At the DFT (PBE) level, orthorhombic ordered In0.5Ga0.5Sb0.25P0.75 (space group No. 35) (shear strain of +3.6% between the [100] and [010] directions) shows a strain energy per atom of 2.307 meV atom⁻¹ and a shear stress component of 0.800 GPa.

According to SevenNet-l3i5 (machine-learned potential), rhombohedral ordered Si0.5Ge0.5 (space group No. 166) (-2% biaxial strain parallel to (0001)) (remark: without LO-TO splitting) has a highest Γ-point phonon frequency of 468 cm^-1. In experiments on Si0.5Ge0.5 (diamond-type random alloy, Fd-3m), the highest zone-centre phonon is 490 cm⁻¹ (film, 300 K, Raman scattering).